At the HSEsol level, Hf4SnS6Se4 [P3m1] shows a calculated VBM–CBM gap of 1.17 eV.

At the DFT-HSE06 level, TiS [P63/mmc] (+1.5% shear strain between [11-20] and [1-100]) shows a calculated VBM–CBM gap of 0.00 eV.

According to r²SCAN+rVV10, TiHfSSe3 [P3m1] (at 1 GPa) has a calculated VBM–CBM gap of 0.00 eV.

At the DFT-HSE06 level, ordered Ge0.625Si0.375 [R3m] (+2.4% uniaxial strain along [11-20], other dimensions held) shows a calculated VBM–CBM gap of 0.93 eV.

At the SG4 level, β-Si3N4 (+2% uniaxial strain along [0001]) shows a calculated VBM–CBM gap of 3.76 eV. Measurements on unstrained Si3N4 (amorphous) find a band gap of 5.0 eV (stoichiometric).

According to DFT (LDA), HfTaAl [Ima2] has a calculated VBM–CBM gap of 0.00 eV.

According to evGW0@PBEsol, BaSr2O3 [Cmcm] has a calculated VBM–CBM gap of 4.34 eV.

According to vdW-DF-cx, Ir3Zn [Pmmm] has a calculated VBM–CBM gap of 0.00 eV.

According to DFT-HSE06, SrYAgTe3 [Cmcm] has a calculated VBM–CBM gap of 1.48 eV.

At the DFT-HSE06 level, Ta2NbB6 [P6/mmm] shows a calculated VBM–CBM gap of 0.00 eV.

According to evGW@r²SCAN, MgSnBr6 [R-3] (+1.5% biaxial strain in the (0001) plane) has a calculated VBM–CBM gap of 3.49 eV.

According to DFT-HSE06, Sr2CaI6 [P-62m] has a calculated VBM–CBM gap of 3.77 eV.

According to MS0, Ti4Ni3PtGe4 [P-43m] has a calculated VBM–CBM gap of 0.32 eV.

According to mTASK, ScCuS2 [P3m1] has a calculated VBM–CBM gap of 1.63 eV. Measurements on it find a band gap of 1.8 eV (optical absorption).

At the DFT-r2SCAN level, Mg3CdZn4Se8 [P3m1] (on the lattice of Mg3CdZn4S8) shows a calculated VBM–CBM gap of 2.00 eV.

According to DFT-HSE06, Cu2GaBO4 [I-4] (remark: doubtful) has a calculated VBM–CBM gap of 1.61 eV.

According to LDA+SOC, LaRu2SiAs [I4mm] (-1% biaxial strain in the (001) plane) has a calculated VBM–CBM gap of 0.00 eV.

At the DFT-HSE06 level, Cu3Sn4 [C2/m] (+2.25% shear strain between [100] and [010]) shows a calculated VBM–CBM gap of 0.00 eV.

At the DFT-HSE06 level, Ca4N2ClI [R-3m] (-2.4% biaxial strain in the (11-20) plane) shows a calculated VBM–CBM gap of 3.20 eV.

At the B1WC level, Mg2CdZnTe4 [P3m1] shows a calculated VBM–CBM gap of 2.00 eV.

At the DFT-HSE06 level, La2YLuO6 [P-6m2] shows a calculated VBM–CBM gap of 3.19 eV.

At the DFT-HSE06 level, β-cristobalite SiO2 [I-42d] (+4.5% biaxial strain in the (110) plane, other dimensions held) shows a calculated VBM–CBM gap of 7.12 eV. Experimentally, unstrained SiO2 (phase not stated) has a band gap of 8.8 eV (approximate value).

At the DFT-HSE06 level, TiPd [P4/nmm] shows a calculated VBM–CBM gap of 0.00 eV.

According to RS-DDH, KNa2P [Pmmn] (-0.75% biaxial strain in the (001) plane) has a calculated VBM–CBM gap of 1.08 eV.

According to SCAN0, scheelite SrWO4 [I41/a] (+1.6% uniaxial strain along [110], other dimensions held) has a calculated VBM–CBM gap of 7.09 eV.

According to GW (G0W0@HSE06), Ge2BiSbSe5 [Cm] (-0.5% uniaxial strain along [100]) has a calculated VBM–CBM gap of 0.33 eV.

At the DFT-HSE06 level, rhombohedral LaGaO3 [R-3c] (-3% uniaxial strain along [0001], other dimensions held) shows a calculated VBM–CBM gap of 5.71 eV. Experimentally, unstrained LaGaO3 (orthorhombic perovskite, Pnma) has a band gap of 4.4 eV.

According to DFT-r2SCAN, SnP3 [Pmm2] (on the lattice of SnAs3) has a calculated VBM–CBM gap of 0.00 eV.

According to DFT-HSE06, InY4Zn2Al [R-3m] has a calculated VBM–CBM gap of 0.00 eV.

At the GW (G0W0@HSE06) level, γ-InSe (-1% uniaxial strain along [1-100]) shows a calculated VBM–CBM gap of 1.66 eV. In experiments on unstrained InSe (rhombohedral, R3m), the band gap is 1.32 eV (indirect).

According to AM05, CaMgSF2 [P4mm] has a calculated VBM–CBM gap of 3.50 eV.

At the DFT-HSE06 level, Ta2Ge3 [I4/mmm] shows a calculated VBM–CBM gap of 0.00 eV.